## Co6MoSi6 in P6/mmm
PET-OMat-S (machine-learned potential) results
bulk modulus: 214 GPa

## HfMoN2 in P-6m2
PET-OMat-S (machine-learned potential) results
bulk modulus: 298 GPa

## Si4GeCSn2 in #8
PET-OMAD-S (machine-learned potential) results
bulk modulus: 80 GPa

## ordered BeCd0.5Zn0.5Te1.5Se0.5 in #8
PBEsol results
bulk modulus: 55 GPa

## LaLu2YO6 in #6
PBEsol results
bulk modulus: 144 GPa

## Hf2GeSiO8 in C2/m
MACE-MPA-0 (machine-learned potential) results
bulk modulus: 213 GPa

## PbCdTe2 in #160
PBE+D3(BJ) results
bulk modulus: 17 GPa

## CoNiAl2 in #4
MEAM (force field) results
bulk modulus: 142 GPa

## B2PN in #115
PBE results
bulk modulus: 221 GPa

## NiZnAs2Te2 in #31
PET-OMat-S (machine-learned potential) results
remark: doubtful: it relaxed to a cell whose proportions differ from the given one's by over 8%
bulk modulus: 48 GPa

## Mo3Ru in #225
PBE results
bulk modulus: 264 GPa

## ScInO3 in R3c
PBE results
bulk modulus: 162 GPa

## cubic perovskite rubidium manganese fluoride
PBEsol results
remark: not the ground state
bulk modulus: 86 GPa
experimental value: bulk modulus = 67.5 GPa (adiabatic)

## cubic cadmium telluride in #216
PET-OMAD-S (machine-learned potential) results
bulk modulus: 41 GPa
experimental value: bulk modulus = 42.4 GPa

## ordered In0.75Ga0.25Sb in #215
PBEsol results
bulk modulus: 45 GPa

## Lu3GaO6 in #148
SevenNet-l3i5 (machine-learned potential) results
bulk modulus: 161 GPa

## Co3Ag3Cu3InPd2 in P3m1
MACE-MPA-0 (machine-learned potential) results
bulk modulus: 97 GPa

## Cd2SeS in P-4m2
LDA results
bulk modulus: 60 GPa

## ordered Zn0.5Cd0.5S in #115
PBEsol+D3(BJ) results
bulk modulus: 87 GPa

## ordered ZrSiSe0.5S0.5 in #99
PBEsol results
bulk modulus: 113 GPa

## Na5Ag3Se4 in #215
LDA results
bulk modulus: 45 GPa

## Ta8BC3 in P422
PBEsol results
bulk modulus: 282 GPa

## CuSn4 in Ccce
PET-OMat-S (machine-learned potential) results
bulk modulus: 45 GPa

## ordered W0.5Mo0.5GeSi in #8
PBE results
bulk modulus: 187 GPa

## TaNbN in #157
MACE-MPA-0 (machine-learned potential) results
bulk modulus: 279 GPa

## ZrTaC2 in P4/mmm
PET-OMAD-S (machine-learned potential) results
bulk modulus: 262 GPa

## ordered Ga0.25In0.75Sb0.125As0.875 in #38
PET-OMat-S+D3(BJ) (machine-learned potential) results
bulk modulus: 54 GPa

## ordered Cd0.5Zn0.5S0.75Te0.25 in #156
PBEsol results
bulk modulus: 58 GPa

## ordered Ga0.5Al0.5As0.5Sb0.5 in #160
MACE-MPA-0 (machine-learned potential) results
bulk modulus: 56 GPa

## MgNiF4 in #65
PBE results
bulk modulus: 98 GPa

## magnesium metasilicate in #12
rigid-ion Morse (force field) results
bulk modulus: 145 GPa
experimental value: MgSiO3 (akimotoite): bulk modulus = 212 GPa (adiabatic)

## YScInN3 in Imm2
PET-OMAD-S (machine-learned potential) results
bulk modulus: 171 GPa